{"compound": "Fe2Co3Ni3", "space_group": "P4mm", "system": "-1.5% uniaxial strain along [110]", "method": "PET-OMat-S (machine-learned potential)", "energy relative to the unstrained cell [meV/atom]": 1.988, "uniaxial stress, positive in tension [GPa]": -3.983}
{"compound": "PdSr2O3", "space_group": "Immm", "method": "PET-OMat-S+D3(BJ) (machine-learned potential)", "volume [Å³ per atom]": 15.1, "measured": "volume = 15.05 Å³/atom (diffraction)"}